* Bi2O2Se (space group I4/mmm): GGA-PBEsol V/N 18.8 Å³ per atom; vs experiment: volume 18.49 Å³/atom (diffraction)
* kesterite Cu2ZnSnSe4 (space group I-4): MACE-MPA-0 (machine-learned potential) V/N 23.9 Å³ per atom; vs experiment: Cu2ZnSnSe4 (I-42m): volume 22.93 Å³/atom (diffraction)
* W3Ag (space group P2/m): AM05 V/N 15.9 Å³ per atom
* rhombohedral ordered Ta0.6Nb0.4C (space group R-3m): GGA-PBE V/N 11.3 Å³ per atom
* tetragonal Sr2HfSnO6 (space group P4/mmm), at 1.5 gigapascals: GGA-PBE V/N 13.9 Å³ per atom
* trigonal SbI3 (space group P-31m): PET-OMAD-S+D3(BJ) (machine-learned potential) V/N 36.3 Å³ per atom; vs experiment: SbI3 (R-3): volume 42.20 Å³/atom (diffraction)
* monoclinic ordered Al0.5InGa0.5NAs (space group P2), uniaxial strain ∥ [010]: +0.8%: MACE-MPA-0 (machine-learned potential) V/N 18.9 Å³ per atom
* rhombohedral Ti3Nb2N5 (space group R-3m): GGA-PBE V/N 10.1 Å³ per atom
* orthorhombic ordered Sn0.5Si0.5O2 (space group C2221): GGA-PBEsol V/N 16.1 Å³ per atom
* TaWMo2P4 (space group Pmm2), +1.6% biaxial strain in the (001) plane: PET-OMat-S (machine-learned potential) V/N 15.2 Å³ per atom
* NiPt (space group R-3m): r²SCAN V/N 13.4 Å³ per atom
* YAl4N5 (space group R-3m): GGA-PBE V/N 9.7 Å³ per atom
* tetragonal LaOs2Si2 (space group I4/mmm): PET-OMat-S (machine-learned potential) V/N 18.1 Å³ per atom
* CaFCl (space group P4/nmm), +0.75% biaxial strain in the (001) plane: optB88-vdW V/N 17.4 Å³ per atom; vs experiment: unstrained CaFCl (P4/nmm): volume 17.23 Å³/atom (diffraction)
* trigonal SbAlPAs (space group P3m1): GGA-PBE V/N 28.8 Å³ per atom
* K6NiBi5 (space group Pmmn): GGA-PBE V/N 41.4 Å³ per atom